LiCu2Sn (P63/mmc): calculated and measured properties

Lattice constant a: lab: 4.303 Å (ReB3 type superstructure, X-ray powder diffraction); 4.307 Å (powder X-ray diffraction); 4.302 Å (single crystal, 290 K, single-crystal X-ray diffraction) | calculated: LDA 4.207 Å
Lattice constant c: lab: 7.62 Å (powder X-ray diffraction) | calculated: LDA 7.433 Å